DFT results

Q: What does HSE06 give for Ge2N2O in Cmc21 (+0.75% uniaxial strain along [100])?
A: The calculated Eg^dir is 4.537 eV, the strain energy is 0.367 meV/atom and the uniaxial stress (tension positive) is 1.379 GPa.

Q: What does HSE06 give for BaPbSeTe in R3m, no. 160?
A: The calculated Eg^dir is 2.251 eV.

Task: estimate the r2SCAN+rVV10 result for C10H10Br2O2 in Cc, no. 9 (at a pressure of 2 GPa).
Answer: calculated Eg^dir 1.720 eV

Q: What does DD-RSH-CAM give for CaCdPH in P63mc (-2% biaxial strain in the (0001) plane)?
A: The calculated Eg^dir is 2.785 eV.

Task: estimate the HSE06+D3 result for C20H28Br2O4 in P2_1/c, no. 14 (at a pressure of 2 GPa).
Answer: calculated Eg^dir 4.888 eV

Task: estimate the r2SCAN0 result for Cd2Hg4S3Se3 in P3m1, no. 156 (under biaxial strain of +3.6% in the (0001) plane).
Answer: calculated Eg^dir 1.164 eV

Measurements on Bi2GeO5 (orthorhombic, Cmc21) find an optical gap of 3.35 eV (powder, nanostructure, from absorption edge near 370 nm, nanosheet microflowers, UV-vis diffuse reflectance).
Q: What does TM give for Bi2GeO5 in Cmc21 (+2% biaxial strain in the (100) plane)?
A: The calculated Eg^dir is 2.502 eV.

Task: estimate the HSE06@PBE result for Sn2Pb2GeSTe4 in Imm2, no. 44 (under biaxial strain of -1% in the (001) plane).
Answer: calculated Eg^dir 0.927 eV

Q: What does PBEsol give for Rb2SnSeTe in P2_1/m, no. 11?
A: The calculated Eg^dir is 1.146 eV.

In experiments on unstrained MgTe (F-43m), the band gap is 3.5 eV (quoted in the Experimental column of Table 1).
Task: estimate the TASK result for MgTe in P4_2/mnm, no. 136 (+1% axial strain in the [100] direction).
Answer: calculated Eg^dir 4.800 eV

Q: What does HSE06 give for Al2GeS in I-42d (at 4 GPa)?
A: The calculated Eg^dir is 2.108 eV.

Q: What does r2SCAN give for MgCd3Se2Te2 in P3m1, no. 156?
A: The calculated Eg^dir is 0.978 eV.

Task: estimate the r2SCAN result for BaCdAsF in P4/nmm, no. 129 (-1.5% axial strain in the [001] direction).
Answer: calculated Eg^dir 1.243 eV

Task: estimate the HSE06 result for KLaO2 in P6_3/mmc, no. 194 (at a pressure of 10 GPa).
Answer: calculated Eg^dir 5.185 eV, polycrystalline shear modulus in the Voigt-Reuss-Hill approximation 46.83 GPa, aggregate Young's modulus Y (VRH) 123.4 GPa, elastic stiffness coefficient c11 216.4 GPa, elastic stiffness coefficient c12 98.30 GPa and elastic stiffness coefficient c13 68.88 GPa

Task: estimate the HSE06 result for AuBiTe in C2/c, no. 15 (under biaxial strain of +1.6% in the (001) plane).
Answer: calculated Eg^dir 0.824 eV, strain energy 2.705 meV/atom and direction-averaged in-plane stress σip (positive for tension) 0.906 GPa

Task: estimate the EV93 result for C3H2F6O4S2 in P21 (at 4 GPa).
Answer: calculated Eg^dir 5.673 eV

Q: What does TPSSh give for Y3ScO6 in R-3, no. 148 (+4.5% axial strain in the [0001] direction)?
A: The calculated Eg^dir is 5.424 eV.

Task: estimate the GW (G0W0 from HSE06) result for Sr2BiI in R-3m, no. 166.
Answer: calculated Eg^dir 2.004 eV

Task: estimate the HSE06+D3 result for C7H6Cl4N2O2 in Cc, no. 9.
Answer: calculated Eg^dir 3.903 eV and hole effective mass (harmonic mean over directions) 5.598 mₑ

Task: estimate the LDA result for Pb2Cd3S4Se in R3m, no. 160.
Answer: calculated Eg^dir 0.723 eV

Task: estimate the HSE06 result for LiTaS3 in Pnma, no. 62.
Answer: calculated Eg^dir 1.337 eV

Q: What does r2SCAN0 give for Al2B4PAs5 in Cm, no. 8?
A: The calculated Eg^dir is 2.140 eV.

Task: estimate the PBEsol result for W3CrO12 in Cm, no. 8 (at a pressure of 15 GPa).
Answer: calculated Eg^dir 1.142 eV

Q: What does r2SCAN give for Mg2RuH6 in Fm-3m, no. 225 (ε = +2% along [111], all other strain components zero)?
A: The calculated Eg^dir is 3.470 eV.